Computed values

YNi2Ge2 (I4/mmm); DFT (LDA); electronic density of states near the Fermi level (within about 0.2 eV) 0.671 states/eV per atom
Cd3In2SiO8 (Cm); DFT-PBE; lattice constant a 18.16 Å; length of lattice vector b 3.352 Å; cell length c 6.370 Å; mass density 6.238 g/cm3; mean nearest-neighbour distance 2.019 Å; β (conventional cell) 96.87 degrees
chromium monoboride (001) (Cmcm), 7.2 Å thick layer; DFT-PBEsol; E_surf 4.31 J/m^2
TiWCN (P3m1), Zr at the Ti position (Zr_Ti), 25% Zr-doped; DFT (r2SCAN) (remark: doubtful); total spin moment ms of the cell 3.833 Bohr magnetons
willemite-II Si3N4 (I-43d), Sb substituting for Si, 16.7% Sb; DFT-PBE (remark: doubtful); total spin moment ms of the cell 0.391 Bohr magnetons; max. atomic spin moment ms 0.050 Bohr magnetons
zinc silicon nitride (P3m1); DFT (LDA); volume 10.2 Å³/atom
HfTiGe2Si2 (C2); DFT-PBEsol; electronic density of states near the Fermi level (within about 0.4 eV) 0.347 states/eV per atom
zinc-blende indium monophosphide (F-43m); PBE+D3(BJ); volume 25.5 Å³/atom; vs experiment: volume = 25.27 Å³/atom (diffraction)
delta-gallium monoselenide, sheet, 2-layer; rev-vdW-DF2; cleavage energy Ecl 0.25 J/m^2
Al3InGa2P3As3 (Cm), S at the P position (S_P) (site 1 of 2), 1/9 substitution; DFT (r2SCAN) (remark: doubtful: it includes the strain energy of another functional's geometry); substitutional energy 0.50 eV
GeSb2Se2Te2 (R3m), Cl at the Se position (Cl_Se) (6-fold site), 1/8 substitution; rVV10; calculated E_LUMO − E_HOMO 0.000 eV
Mg4CdS5 (R3m), I at the S position (I_S) (site 1 of 5), 6.67% I-doped; B3LYP; calculated largest gap near EF 2.635 eV; calculated E_LUMO − E_HOMO 0.000 eV
Ti3ZrO8 (Pmm2); DFT (LDA); calculated largest gap near EF 2.691 eV; calculated E_LUMO − E_HOMO 2.691 eV
CsCl-type FeTi; DFT (r2SCAN); electronic density of states near the Fermi level (within about 0.4 eV) 0.260 states/eV per atom; Hill shear modulus 113.5 GPa; polycrystalline Young's modulus (Hill) 287.5 GPa; c11 420.6 GPa; c12 97.25 GPa; c44 89.29 GPa; vs experiment: C11 = 310 GPa (B2 (CsCl type), ultrasonic resonance and velocity), C12 = 86 GPa (B2 (CsCl type), ultrasonic resonance and velocity), C44 = 74.9 GPa (B2 (CsCl type), ultrasonic resonance and velocity)
4H-germanium carbide, Al at the Ge position (Al_Ge) (site 2 of 2), -2% (0001) epitaxial strain, dopant fraction 1/16; DFT-PBEsol; lattice constant a 3.157 Å; cell length c 10.70 Å; ⟨dNN⟩ (dopant site, 4-fold coordination) 1.972 Å; change in average atomic volume 0.332 %
Mo (Im-3m), (110) surface, 11.2 Å film; PW91; electronic density of states near the Fermi level (within about 0.2 eV) 0.849 states/eV per atom
Heusler TiRu2Al (110), 4.3 Å thick layer; DFT-PBE; electronic density of states near the Fermi level (within about 0.2 eV) 1.103 states/eV per atom
InGaNAs (P3m1), neutral As vacancy (V_As), 36 atoms/cell; DFT (LDA); electronic density of states near the Fermi level (within about 0.4 eV) 0.097 states/eV per atom
PtPd, (100) film, about 9 Å thick ({111} on the underlying cubic axes), with Co for the outermost Pd; DFT-PBE; mean nearest-neighbour distance 2.648 Å; distance between the outermost atomic planes 6.764 Å; first-neighbor distance from a substitutional site to the film's host atoms 2.603 Å
Ga4AlP2As3 (11-20) (R3m), 7.9 Å thick layer; DFT (r2SCAN); E_vac − E_CBM 4.09 eV
NiAg2Cu3 (100) (C2/m), 8.0 Å thick layer; DFT-PBEsol; work function φ 4.46 eV
CdI2-type magnesium dibromide (P-3m1), sheet, 4-layer; PET-OMAD-S+D3(BJ) (machine-learned potential); cleavage energy Ecl 0.32 J/m^2
SnSi4 (C2/m); r2SCAN0; calculated largest gap near EF 1.519 eV
NaLiNb2O6 (R3), Hg at the Na position (Hg_Na), 1/4 substitution; DFT-PBEsol; lattice constant a 5.385 Å; cell length c 13.85 Å; ⟨dNN⟩ (dopant site, 6-fold coordination) 2.600 Å; change in average atomic volume 1.907 %